Simulation summary

crystal	space group	case	experiment	functional	remark	result
SnTe (tin telluride)	Cmc21	-	SnTe (phase not stated): band gap = 0.3 eV (4.2 K, direct, band order inverted at L)	LDA	-	calculated Eg 0.25 eV
LuRu2RhB2 (lutetium ruthenium rhodium boride)	Cmmm	-	-	PBEsol	-	formation energy -0.57 eV atom⁻¹
CsKIn2O2 (cesium potassium indium oxide)	Cm	-	-	MACE-MPA-0 (machine-learned potential)	without LO-TO splitting	highest optical phonon frequency at Γ 318 1/cm
Mo4Se5STe2	P1	-	-	HSE06+D3(BJ)	-	calculated minimum vertical band gap 1.591 eV; hole conductivity effective mass (directional harmonic mean) 0.857 mₑ
LiSiNO	Pmmn	on the lattice of LiTiNO	-	HSE06	-	calculated minimum vertical band gap 4.237 eV
Mg3CdTeS3	R3m	-	-	vdW-DF3-opt2	-	electron band mass 0.23 mₑ
BiSb3STe5	R3m	-	-	SCAN+rVV10	-	calculated Eg 0.29 eV
ordered Mg0.5Zn0.5O	I41/amd	-2.25% isotropic strain within the (001) plane	Mg0.5Zn0.5O (alloy, P63mc): band gap = 4.5 eV (film)	HSE06	-	calculated minimum vertical band gap 4.874 eV